First-principles data

Compound, Symmetry, System, observed, Method, Result
TiSiO4, F-43m, -, -, r2SCAN+D3(BJ)-ATM, bulk modulus 122 GPa
Mg7Ti, Fm-3m, -, -, PBE, lattice constant a 8.882 Å; density 2.066 g/cm³; mean distance to the nearest neighbour 3.140 Å
CdIn2Se4, I-42m, -, "CdIn2Se4 (pseudocubic, P-42m): smallest direct gap = 1.72 eV (300 K, optical)", HSE06@PBE, theoretical smallest direct gap 1.453 eV
Hf2NbTa2C5, Imm2, -, -, PBE, longest distance from C to its first shell of neighbours 2.326 Å
ZrTi3MoN5, R3m, -1.6% biaxial strain in the (0001) plane, -, PBEsol, "density of states within about 0.2 eV of the Fermi level 0.364 states/eV per atom; energy relative to the unstrained cell 8.259 meV/atom; mean in-plane stress, positive in tension -8.296 GPa"
cubic perovskite PbSnO3, Pm-3m, +1% uniaxial strain along [001], unstrained PbSnO3 (Fd-3m): volume = 15.39 Å³/atom (diffraction), CHGNet 0.3.0 (machine-learned potential), volume 14 Å³/atom
orthorhombic NiSi, "Pmmn, no. 59", -, -, PBEsol, longest distance from Si to its first shell of neighbours 2.369 Å
tetragonal HfWO5, "I4mm, no. 107", using the TiWO5 cell parameters, -, r2SCAN, theoretical band gap 2.1 eV
orthorhombic ScTi3C4, "Cmmm, no. 65", +3% (010) biaxial strain, -, TPSS, density of states within about 0.2 eV of the Fermi level 0.273 states/eV per atom
2H-WSe2, P63/mmc, +1.2% biaxial strain in the (0001) plane, -, PBE+D3(BJ), "energy relative to the unstrained cell 3.832 meV/atom; mean in-plane stress, positive in tension 2.693 GPa"
tetragonal Hf2Zr2TiN5, "I4mm, no. 107", -, -, LDA, density of states within about 0.2 eV of the Fermi level 0.355 states/eV per atom
rhombohedral Al4NP2As, "R3m, no. 160", -, -, PBE, elastic constant C44 40.45 GPa